Calculated properties

## α-manganese(III) oxide (space group No. 206)
DFT-PBEsol results
lowest zone-center optical phonon frequency (negative if imaginary): 115.9 cm-1

## Ni5Ag4 (space group No. 139)
OFR2 results
remark: doubtful: it includes the strain energy of another functional's geometry
E_form: 0.2 eV/atom

## RbTiSe2 (space group No. 15)
LAK results
magnetization M: 0.2 μB/atom

## Ta5WCo6 (space group No. 71)
SevenNet-l3i5 (machine-learned potential) results
atomic volume: 14 Å^3/atom

## Cu3In2Sn3 (space group No. 166), using the Ag3In2Sn3 cell parameters
MS0 results
remark: doubtful
mean density of states in a window of roughly ±0.2 eV centred on EF: 0.357 states/eV per atom

## CHI3 (space group P63), at 3 GPa
TASK results
me*: 0.72 m_e

## Pt2NiCuAl6 (space group No. 156)
DFT-HSE06 results
atomic volume: 15 Å^3/atom

## Pb2HfNbO6 (space group Fm-3m)
DFT-r2SCAN results
ρ_calc: 9.444 g/cm^3
average nearest-neighbor distance: 2.199 angstrom
length of lattice vector a: 8.192 angstrom
average of the 6 shortest interatomic distances from the Nb site: 2.016 angstrom

## CsIBr2 (space group P63/mmc)
DFT-r2SCAN results
C44: -0.55 GPa

## C4Cl3CoO4Ge (space group R3)
SevenNet-l3i5+D3(BJ) (machine-learned potential) results
atomic volume: 19 Å^3/atom

## Cd3Be2Se4Te (space group No. 44)
DFT-HSE06 results
calculated energy band gap: 1.6 eV

## AgLi2PSe4 (space group I-42m)
DFT-r2SCAN results
ρ_calc: 4.198 g/cm^3
average nearest-neighbor distance: 2.352 angstrom
length of lattice vector a: 5.897 angstrom
average of the 4 shortest interatomic distances from the Li site: 2.505 angstrom

## BiS2 (space group C2/m), +1.6% uniaxial strain along [001], other dimensions held
GW (G₀W₀@r²SCAN) results
calculated energy band gap: 1.7 eV
experiment: unstrained BiS2 (C2/m): optical gap = 1.1 eV (at an unstated temperature, by UV-Vis-NIR spectroscopy)

## Cd2GaBiO6 (space group R3)
DFT-r2SCAN results
atomic volume: 12 Å^3/atom

## MgLaPt2Al2 (space group P-3m1)
SCAN+rVV10 results
atomic volume: 19 Å^3/atom

## In2Al2PAs3 (space group No. 156)
r²SCAN+D3(BJ) results
calculated smallest valence-to-conduction band gap at the same k-point: 1.005 eV

## LaRuIrAsP (space group C222)
DFT-HSE06 results
atomic volume: 18 Å^3/atom

## SrLa3Mg4 (space group No. 123)
DFT-PBEsol results
atomic volume: 31 Å^3/atom

## PtS (space group P42/m), +2% biaxial strain in the (100) plane, other dimensions held
DFT-r2SCAN results
remark: doubtful: two programs disagree under PBEsol
strain energy Es: 14.58 meV/atom

## Sc2In3B2N7 (space group No. 107)
PET-OMat-S (machine-learned potential) results
lowest zone-center optical phonon frequency (negative if imaginary): -615.9 cm-1

## wurtzite-derived Mg2PN3, +1.5% [001] uniaxial strain, lateral dimensions fixed
RS-DDH results
calculated smallest valence-to-conduction band gap at the same k-point: 6.451 eV
median energy of optical transitions: 11.36 eV

## Mn4Co5 (space group No. 139), +3.6% uniaxial deformation along [100]
r²SCAN+rVV10 results
mean density of states in a window of roughly ±0.2 eV centred on EF: 0.418 states/eV per atom
DOS spin polarization near EF: -20.21 %
largest local magnetic moment (spin contribution): 3.506 μB
strain energy Es: 6.326 meV/atom
longitudinal stress in uniaxial tension (+) or compression (−): 4.552 GPa

## CrNi2Al (space group No. 221)
DFT-r2SCAN results
remark: not the ground state
ρ_calc: 6.733 g/cm^3
average nearest-neighbor distance: 2.477 angstrom
length of lattice vector a: 5.786 angstrom

## MgZn4SeTe4 (space group No. 160)
GW (G₀W₀@r²SCAN) results
calculated energy band gap: 1.9 eV